Calculated properties

Task: estimate the PET-OMAD-S (machine-learned potential) result for the neutral point defect V(Ag) in calcium silver aluminum sulfide CaAg₂AlS₄ (I4̄2m) (32-atom cell, chemical potentials of the pure elements).
Answer: E_form 0.4 eV

Task: estimate the r2SCAN meta-GGA result for Sc3Zn7Ga2 (C2/m).
Answer: lattice parameter a 9.059 Å, b lattice parameter 5.232 Å, lattice constant c 8.828 Å, mass density 6.178 g/cm^3, ⟨dNN⟩ 2.668 Å and lattice parameter β (conventional cell) 109.9 °

Q: What does r2SCAN meta-GGA give for a (110)-oriented surface of chalcopyrite copper gallium telluride (film 6.4 angstroms in thickness)?
A: The electron affinity (EA) is 4.7 eV.

Q: What does r²SCAN+D3(BJ)-ATM give for a (110)-oriented surface of intermetallic Nb₄Ru₅Zn (P4/mmm) (film 6.7 angstroms in thickness)?
A: The surface energy σ is 2.4 J m-2.

Q: What does OFR2 give for V3Mo4 (R-3)?
A: The density of states within about 0.4 eV of the Fermi energy is 0.760 states/eV per atom.

Task: estimate the r2SCAN meta-GGA result for the point defect Ta(W) (site 2 of 3) in W₃ReS₂Se₆ (Pm) (substituted fraction x = 1/6).
Answer: density of states within about 0.4 eV of the Fermi energy 0.265 states/eV per atom

Q: What does PET-OMat-S (machine-learned potential) give for Sc₁₂SbAsSe₁₀ (C2/m)?
A: The bulk modulus B0 is 76 GPa.

Q: What does MACE-MPA-0 (machine-learned potential) give for Cu2CdSnBi2 (P-4m2)?
A: The volume is 24 Å^3/atom.

Task: estimate the DFT (PBEsol) result for the point defect Ge(Bi) in intermetallic Ni₅GaBi (P4/mmm) (substituted fraction x = 1/4).
Answer: ΔE_sub -0.5 eV

Task: estimate the r2SCAN meta-GGA result for intermetallic FeCoPd₄ (P4/mmm).
Answer: net magnetization 1.1 μB/atom

Q: What does r²SCAN+rVV10 give for La5Y3Sb8 (R-3m)?
A: The calculated ε(lowest unoccupied) − ε(highest occupied) is 0.000 eV.

Q: What does PET-OMAD-S (machine-learned potential) give for a (101̄0)-oriented surface of indium tin bromide InSnBr₃ (R3̄) (film 8.9 angstroms in thickness)?
A: The surface energy σ is 0.1 J m-2.

Q: What does PET-OMat-S (machine-learned potential) give for the point defect Hf(V) (next to 3 Ge and 7 Si) in V₂Mo₂Ge₃Si₅ (Amm2) (substituted fraction x = 1/6)?
A: The ΔE_sub is 0.4 eV.

Q: What does DFT (PBEsol) give for a neutral Pt-on-Pd antisite in ScPtPd2 (P4/mmm) (32-atom cell)?
A: The density of states within about 0.4 eV of the Fermi energy is 0.711 states/eV per atom.

Task: estimate the HSE12s result for a (100)-oriented surface of intermetallic SrZn₂InGa (I4mm) (film 8.8 angstroms in thickness).
Answer: work function Φ 3.5 eV

Task: estimate the HSE06 hybrid DFT result for the neutral point defect Si(C) in SnSi₆C (P1) (32 atoms/cell).
Answer: calculated ε(lowest unoccupied) − ε(highest occupied) 0.000 eV

Experimentally, undoped MgWO4 (wolframite, monoclinic, P2/c) has a band gap of 4.06 eV.
Q: What does HSE06 hybrid DFT give for the point defect P(O) (next to 1 W) in monoclinic magnesium tungstate (substituted fraction x = 1/16)?
A: The calculated largest energy gap near the Fermi level is 1.891 eV, the calculated ε(lowest unoccupied) − ε(highest occupied) is 1.891 eV and the net magnetic moment of the simulation cell (spin only) is 1 μB.

Q: What does HISS+SOC give for a neutral O interstitial in Ti6Ir7Al16 (Fm-3m) (29-atom cell) (remark: doubtful)?
A: The density of states within about 0.4 eV of the Fermi energy is 0.313 states/eV per atom.

Q: What does r2SCAN meta-GGA give for the neutral point defect V(Ge) in SnGeSi₆ (Pmm2) (32 atoms/cell)?
A: The average nearest-neighbor outward relaxation at the defect site is -0.100 Å and the maximum change in position of a host atom is 0.141 Å.

Q: What does optB88-vdW give for the point defect Te(Se) (site 1 of 3) in Zn₇S₄Se₃ (R3m) (substituted fraction x = 1/9) (remark: doubtful: it includes the strain energy of another functional's geometry)?
A: The ΔE_sub is 0.8 eV.

Task: estimate the vdW-DF3-opt2 result for the point defect Ta(Ti) (site 1 of 2) in titanium molybdenum carbide Ti₂MoC₃ (Pnma) (substituted fraction x = 1/16) (remark: doubtful: it includes the strain energy of another functional's geometry).
Answer: ΔE_sub 0.7 eV

Task: estimate the mTASK result for a neutral Li interstitial in FrKCl2 (R-3m) (28-atom cell).
Answer: maximum atom-resolved spin moment 0.038 μB

Task: estimate the LDA (VWN) result for a (001)-oriented slab of yttrium manganese germanide YMnGe (thickness ≈ 14 Å, indices referred to the ordered cell).
Answer: net magnetization 0.7 μB/atom

Q: What does HSE06 hybrid DFT give for the point defect H(O) (3-fold site) in sodalite-type tetracalcium trialuminate (substituted fraction x = 1/26)?
A: The calculated largest energy gap near the Fermi level is 5.269 eV and the calculated ε(lowest unoccupied) − ε(highest occupied) is 0.000 eV.